First-principles data

BrH₂O₂Sc (P2₁/m, No. 11) | r2SCAN meta-GGA | computed minimum vertical gap between the valence and conduction bands: 2.93 eV
As₂Lu₃S₂Tl (R3̄m, No. 166) | HSE06 hybrid DFT | computed minimum vertical gap between the valence and conduction bands: 1.92 eV
GeH4 (C2/c) | r²SCAN+rVV10 | computed minimum vertical gap between the valence and conduction bands: 0.38 eV
B₃NaO₅ (P2₁, No. 4), without spin polarization | r²SCAN+rVV10 | computed minimum vertical gap between the valence and conduction bands: 6.04 eV
H₅LiO₆Te (P1, No. 1) | r²SCAN+rVV10 | computed minimum vertical gap between the valence and conduction bands: 3.91 eV
CsO₄TiTl₃ (P1, No. 1) | HSEsol | computed minimum vertical gap between the valence and conduction bands: 2.83 eV | ρ_calc: 6.99 g/cm³
FeF2 (C2/m) | HSE06 hybrid DFT | computed minimum vertical gap between the valence and conduction bands: 3.78 eV | ρ_calc: 3.99 g/cm³; vs measured: FeF2 (rutile, P42/mnm): density = 4.28 g/cm³
CdCsSbTe₃ (Cmcm, No. 63) | HSE06 hybrid DFT | computed minimum vertical gap between the valence and conduction bands: 0.93 eV
Cs₂O (Fd3̄m, No. 227) | DFT (PBE) | computed minimum vertical gap between the valence and conduction bands: 0.70 eV; vs measured: Cs2O (R-3m): smallest direct gap = 2.2 eV (powder, 4.2 K, optical absorption)
Cr3TeIBr6 (P3m1) | HSE06 hybrid DFT | computed minimum vertical gap between the valence and conduction bands: 2.31 eV
IOTm (P4/nmm, No. 129) | HSE06 hybrid DFT (remark: 4f levels left out) | computed minimum vertical gap between the valence and conduction bands: 4.61 eV
K₃N₃W (C2/m, No. 12) | HSE06 hybrid DFT | computed minimum vertical gap between the valence and conduction bands: 2.24 eV
InPS₄ (I4̄, No. 82) | HSE06 hybrid DFT | computed minimum vertical gap between the valence and conduction bands: 3.61 eV; vs measured: band gap = 3.44 eV
GaH₄Na (Cmcm, No. 63) | HSE06 hybrid DFT | computed minimum vertical gap between the valence and conduction bands: 5.81 eV
Cs₂HgSiTe₄ (I4̄2m, No. 121) | HSE06 hybrid DFT | computed minimum vertical gap between the valence and conduction bands: 1.97 eV
CdCl2-type Br₂Cd | HSE06+D3 | computed minimum vertical gap between the valence and conduction bands: 4.25 eV | ρ_calc: 5.30 g/cm³; vs measured: optical gap = 4.96 eV (lowest exciton absorption band), density = 5192 kg/m³ (298 K)
Ra2AcBiO6 (C2/m) | r²SCANh | computed minimum vertical gap between the valence and conduction bands: 3.77 eV | ρ_calc: 9.03 g/cm³ | E_compound − E_competing phases: -77 meV/atom
CdTe₅Zn₄ (I4̄, No. 82) | HSEsol | computed minimum vertical gap between the valence and conduction bands: 2.05 eV | ρ_calc: 5.78 g/cm³ | E_compound − E_competing phases: 4 meV/atom
CuMn(TeO3)2 (P21/c) | HSE06 hybrid DFT | computed minimum vertical gap between the valence and conduction bands: 1.85 eV
AuLi₃O₄ (Cmmm, No. 65) | HSE06 hybrid DFT | computed minimum vertical gap between the valence and conduction bands: 1.63 eV
AgF3 (C2/c) | HSE06 hybrid DFT | computed minimum vertical gap between the valence and conduction bands: 1.34 eV
MgNa₃NbO₅ (P1̄, No. 2) | HSE06 hybrid DFT | computed minimum vertical gap between the valence and conduction bands: 5.54 eV
CuKTe (P6₃/mmc, No. 194) | HSE06 hybrid DFT | computed minimum vertical gap between the valence and conduction bands: 1.67 eV
AlCs₂F₅ (P4/mmm, No. 123) | r2SCAN meta-GGA | computed minimum vertical gap between the valence and conduction bands: 6.92 eV
O₄PbTa (C2/c, No. 15) | r²SCAN+rVV10 | computed minimum vertical gap between the valence and conduction bands: 1.94 eV
I₃RhTe₆ (R3̄c, No. 167) | HSE06 hybrid DFT | computed minimum vertical gap between the valence and conduction bands: 1.44 eV
BaCl₆Os (P1̄, No. 2) | r²SCAN+rVV10 | computed minimum vertical gap between the valence and conduction bands: 0.42 eV
CrMnNbO₆ (P312, No. 149) | HSE06 hybrid DFT | computed minimum vertical gap between the valence and conduction bands: 2.26 eV
CaF₅Li₃ (Cmcm, No. 63) | HSE06 hybrid DFT | computed minimum vertical gap between the valence and conduction bands: 10.42 eV
In₂Li₂S₆Si (Cc, No. 9) | r²SCANh | computed minimum vertical gap between the valence and conduction bands: 3.30 eV | ρ_calc: 3.15 g/cm³ | E_compound − E_competing phases: -8 meV/atom; vs measured: optical gap = 3.61 eV (at an unstated temperature), density = 3.203 g/cm³ (monoclinic, from X-ray cell)
IK₃Na₂Se₄ (P6₃/mmc, No. 194) | HSE06 hybrid DFT | computed minimum vertical gap between the valence and conduction bands: 1.88 eV
Co₃I₁₄Li₆ (P1̄, No. 2) | r²SCAN+rVV10 | computed minimum vertical gap between the valence and conduction bands: 1.02 eV